Calculations on PtGe2 (Pnnm) with r2SCAN yield a volume of 17.7 Å³ per atom. Experiment gives PtGe2 (Pnnm) a volume of 17.39 Å³/atom (diffraction).
Calculations on Tl2SiSe3 (P-1, No. 2) with r²SCAN+rVV10 yield a volume of 28.5 Å³ per atom.
Calculations on V4CuAsN2 (P-6m2) with PBE yield a volume of 11.6 Å³ per atom.
Calculations on KNa5H5F (C2/m, No. 12) with r²SCAN+rVV10 yield a volume of 14.7 Å³ per atom.
Calculations on LiW3O9 (P4/mmm) with r2SCAN yield a volume of 13.0 Å³ per atom.
With r2SCAN, we obtain for VNiSb (vanadium nickel antimonide) (P63/mmc, No. 194) a volume of 15.2 Å³ per atom.
Calculations on Li4SiO4 (tetralithium orthosilicate) (P42/m, No. 84) with r2SCAN yield a volume of 9.8 Å³ per atom.
With PBEsol, we obtain for RbReO3 (rubidium rhenium oxide) (Pm-3m, No. 221) a volume of 12.1 Å³ per atom.
Calculations on RhCuH2 (R-3m) with r2SCAN yield a volume of 7.8 Å³ per atom.
With r2SCAN, we obtain for Re2BeAlSi2 (rhenium beryllium aluminum silicide) (Amm2, No. 38) a volume of 12.7 Å³ per atom.
Calculations on CsBaRhH6 (cesium barium rhodium hydride) (F-43m, No. 216) with r2SCAN yield a volume of 16.3 Å³ per atom.
With r2SCAN, we obtain for Ba3BN2I3 (Pmm2) a volume of 41.0 Å³ per atom.